Simulation summary

Q: What does CHGNet 0.3.0+D3(BJ) (machine-learned potential) give for indium monosulfide [C2/m] (+3% biaxial strain in the (010) plane, other dimensions held) (remark: doubtful: it relaxed to a cell whose proportions differ from the given one's by over 8%; without LO-TO splitting)?
A: The top optical phonon is 176 cm-1.
Experiment gives unstrained InS (Pnnm) a highest zone-centre phonon of 317.6 cm⁻¹ (single crystal, 300 K, Raman scattering).

Q: What does PET-OMat-S (machine-learned potential) give for ZrSe2 [P21/c] (remark: without LO-TO splitting)?
A: The top optical phonon is 236 cm-1.

Task: estimate the DFT (PBEsol) result for KZnLaH6 [P3m1] (+4.5% shear strain between [0001] and [1-100]) (remark: without LO-TO splitting).
Answer: top optical phonon 1310 cm-1

Task: estimate the PET-OMat-S (machine-learned potential) result for Y2ZnP2Br2 [R3m] (remark: without LO-TO splitting).
Answer: top optical phonon 371 cm-1